According to HSE, zirconium trisulfide (No. 11) has a calculated band gap of 1.9 eV. Experiment gives it an optical gap of 2.17 eV (monoclinic, single crystal, optical transmission).

According to HSE, Ba2Sc2O5 (No. 55) has a calculated band gap of 4.2 eV.

According to HSE, SrAlIO6 (No. 163) has a calculated band gap of 5.0 eV.

According to r²SCAN, Al(SeH)Se (No. 29) has a calculated band gap of 3.1 eV.

At the r²SCAN level, Ta4BeB3 (No. 38) shows a calculated band gap of 0.0 eV.

According to GW (G0W0@HSE06), zincblende zinc sulfide has a calculated band gap of 4.0 eV. In the lab, it shows a band gap of 3.68 eV (cubic, 298 K).

According to DD-r2SCANH with spin-orbit coupling, La3Al5O12 garnet has a calculated band gap of 6.5 eV.

According to HSE, Na2ZrTeO6 (P21/c) has a calculated band gap of 4.7 eV.

At the r2SCANh level, wurtzite LiBr (P63mc) shows a calculated band gap of 6.3 eV. In experiments on LiBr (Fm-3m), the band gap is 7.9 eV.

According to HSE, CaMg2As2 (No. 164) has a calculated band gap of 1.9 eV.

According to HSE, Ba4SbAsO (No. 107) has a calculated band gap of 1.2 eV.

According to HSE, NaCuO (I4/mmm) has a calculated band gap of 2.7 eV.

According to HSE, alpha-lithium nitride has a calculated band gap of 2.0 eV. As measured, it has a band gap of 2.2 eV (300 K).

According to r²SCAN, ScCu2P2 (No. 164) has a calculated band gap of 0.0 eV.

According to HSE, RbNbF6 (R-3) has a calculated band gap of 7.6 eV.

According to r2SCAN+U, Ni3(PO4)(P2O7) (No. 14) has a calculated band gap of 0.3 eV.

According to r²SCAN, Na10O3Cl4 (I4/mmm) has a calculated band gap of 2.7 eV.

According to HSE, Ag3SbTe3 (No. 148) has a calculated band gap of 0.9 eV.

According to r2SCAN+rVV10, SrPdSb (No. 62) has a calculated band gap of 0.0 eV.

According to DD-r2SCANH with spin-orbit coupling, wurtzite-derived Mg2SbN3 (Cmc21) has a calculated band gap of 3.3 eV.

At the r²SCAN level, cubic perovskite CaNbO3 shows a calculated band gap of 0.0 eV.

At the r²SCAN level, MnFe6Co5 (No. 65) shows a calculated band gap of 0.0 eV.

According to r²SCAN, Na2MgCl4 (Pbam) has a calculated band gap of 5.8 eV.

At the r²SCAN level, Na2ZrGe2O7 (No. 2) shows a calculated band gap of 4.5 eV.

According to r2SCAN+U, NiGeO2 (No. 12) has a calculated band gap of 1.1 eV.

According to HSE, Cu4TiS4 (No. 121) has a calculated band gap of 2.4 eV.

According to HSE, SrCu2S2 (No. 164) has a calculated band gap of 2.2 eV.

According to HSE, SiPN3 (No. 4) has a calculated band gap of 5.8 eV.

According to HSE06 with spin-orbit coupling, CaY2O4 (No. 227) has a calculated band gap of 5.8 eV.

According to HSE, MgSnN2 (I-42d) has a calculated band gap of 2.2 eV. In the lab, MgSnN2 (alloy, Fm-3m) shows a band gap of 2.3 eV.

At the HSE level, CaAlSiH (No. 156) shows a calculated band gap of 0.9 eV.

According to HSE, Y3NTe3 (No. 14) has a calculated band gap of 1.8 eV.